Computed values

ordered Sn₀.₅Si₀.₅O₂ [Cmmm], +3% biaxial strain in the (010) plane / OFR2 / volume 10.5 Å³/atom
InAlGa₂N₃As [Pm] / r²SCAN-L / volume 14.8 Å³/atom
CaMg2Sb2 [P-3m1] / PET-OMAD-S (machine-learned potential) / volume 27.7 Å³/atom; vs lab value: volume = 28.51 Å³/atom (diffraction)
cubic BaFeO₃ / HSE06 / volume 12.2 Å³/atom; vs lab value: BaFeO3 (R3m): volume = 13.08 Å³/atom (293 K, diffraction)
HfIrCu2 [P4/mmm] / rev-vdW-DF2 / volume 14.6 Å³/atom
BeAg₂I₄ [I4̄2m] / PET-OMAD-S (machine-learned potential) / volume 33.6 Å³/atom
ordered In₀.₂₅Al₀.₇₅Sb [I4̄2m] / mBEEF / volume 30.6 Å³/atom
SrSe₂ [C2/m] / r2SCAN / volume 28.2 Å³/atom
Mg₂HfIn [P4/mmm] / HSE06 / volume 21.1 Å³/atom
Te2Se [R3m], at 0.5 GPa / HSE06+D3(BJ) / volume 27.9 Å³/atom
LaPdGe2Si [I4mm], +2% biaxial strain in the (100) plane / MACE-MPA-0 (machine-learned potential) / volume 20.4 Å³/atom
rock-salt lead sulfide, +1% biaxial strain in the (111) plane / WC / volume 26.3 Å³/atom; vs lab value: unstrained PbS (Fm-3m): volume = 25.98 Å³/atom (200 K, diffraction)
SrCaCdAsP [Cmc2₁] / SevenNet-0+D3(BJ) (machine-learned potential) / volume 25.0 Å³/atom
Zr2Nb2AlGa [Cmcm] / PBEsol / volume 18.7 Å³/atom
ZrPt₂In [Pmmm] / HSE06 / volume 18.5 Å³/atom
Li₂BiIO₆ [Fm3̄m] / PBE0 / volume 13.9 Å³/atom
actinium oxide (Ac₂O₃) [P3̄m1], at 12 GPa / HSE06 / volume 16.5 Å³/atom; vs lab value: Ac2O3 (P-3m1) at ambient pressure: volume = 18.16 Å³/atom (diffraction)
InAlN2 [I-42d], -0.5% uniaxial strain along [001] / PBEsol / volume 12.7 Å³/atom
ordered PbSe₀.₈Te₀.₂ [R3̄m], at 2 GPa / HSE06 / volume 29.2 Å³/atom
InGaTe₅ [Cmc2₁] / PET-MAD-S 1.6+D3(BJ) (machine-learned potential) / volume 33.7 Å³/atom
VTaC [P2₁/m] / HSE06 / volume 12.3 Å³/atom
TaPt₂ [I4/mmm] / WC / volume 16.0 Å³/atom; vs lab value: TaPt2 (Cmcm): volume = 15.90 Å³/atom (diffraction)
3R-LaCuO₂, +3% uniaxial strain along [11-20] / WC / volume 18.0 Å³/atom; vs lab value: unstrained LaCuO2 (R-3m): volume = 18.10 Å³/atom (diffraction)
Ti₂CrN [R3̄m] / HSE06 (remark: doubtful) / volume 13.6 Å³/atom